DFT results

## Ca2LaSb2 in P-3m1, #164
r2SCAN+rVV10 results
real part of the relative permittivity at 633 nm: 12
optical dielectric constant (imaginary part, 633 nm): 3.7

## C18H14N4S3 in C2/c
HSE06 results
calculated direct gap E_g^dir: 2.38 eV
calculated E_g^SOC: 2.38 eV

## demicheleite-(Br) (BiSBr) in Pnma
r2SCAN+rVV10 results
incompressibility: 26 GPa

## Ag5ZnAl2 in Pbam, #55
r²SCAN results
heat of formation: -0.03 eV per atom

## YMg3Pt12 in P4/mmm, #123
r²SCAN results
V_zz(Y): -0.32 ×10²¹ V/m²
η of the EFG at Y: 0.00

## Au2PdGa in P4/mmm, #123
r²SCAN results
mean ε2 over 800–2500 nm (interband only, no Drude term): 18

## Cs3LiHg2Cl9 in P-3m1, #164
r2SCAN+rVV10 results
Fermi-level density of states g(E_F) in the presence of SOC: 0.53 per eV per atom

## Zr2Pt9Bi in P4/mmm, #123
r²SCAN results
interband part of Im ε(ω) at a photon energy of 0.5 eV: 18
interband part of Im ε(ω) at a photon energy of 0.75 eV: 20
interband part of Im ε(ω) at a photon energy of 1 eV: 34
interband part of Im ε(ω) at a photon energy of 1.25 eV: 32
interband part of Im ε(ω) at a photon energy of 1.5 eV: 34
interband part of Im ε(ω) at a photon energy of 2 eV: 38

## Y2FeB6 in Pbam
r²SCAN results
Y 4d partial density of states at the Fermi level per eV per Y atom: 0.19
Fe 3d partial density of states at the Fermi level per eV per Fe atom: 0.37
B 2p partial density of states at the Fermi level per eV per B atom: 0.039

## apatite-type Ba5Mn3O12F
r2SCAN+U results
density: 4.99 g/cc

## GaSF in Pnnm
r2SCAN+rVV10 results
density of states effective mass of holes: 2.9 m₀
effective density of states at the valence band edge at 300 K: 1.2e+20 per cm³
E(VB) − E(VB−1): 0.29 eV

## CuPdSbS3 in P212121, #19
r2SCAN shifted to the HSE06 gap results
n_∞: 3.68
optical dielectric constant: 13.6
RI at 589 nm: 4.40
double refraction at long wavelengths: 0.488
optical birefringence at 589 nm: 1.317
direct-transition absorption onset at α = 1 × 10⁴ cm⁻¹: 1.54 eV

## Gd2CrSbO7 in Imma, #74
r2SCAN+U results
total magnetic moment per atom: 0.91 μ_B/atom
measured: Gd2CrSbO7 (alloy, Fd-3m): saturation moment per atom 1.527 μB (1.8 K, magnetisation isotherm)

## Sr3In2Sn9 in Immm, #71
r²SCAN results
interband part of Im ε(ω) at a photon energy of 3 eV: 14
interband part of Im ε(ω) at a photon energy of 5 eV: 3.8

## Ca4Ag2Sn in R-3m, #166
r²SCAN results
mean atoms-in-molecules (AIM) basin volume for Ca: 17.2 Å^3
mean atoms-in-molecules (AIM) basin volume for Ag: 45.7 Å^3
mean atoms-in-molecules (AIM) basin volume for Sn: 42.4 Å^3

## C2H3AgN6O2 in P21/c, #14
r2SCAN+rVV10 shifted to the HSE06 gap results
n_∞: 1.89
optical dielectric constant: 3.56
RI at 589 nm: 1.94
double refraction at long wavelengths: 0.445
optical birefringence at 589 nm: 0.504
Abbe number: 21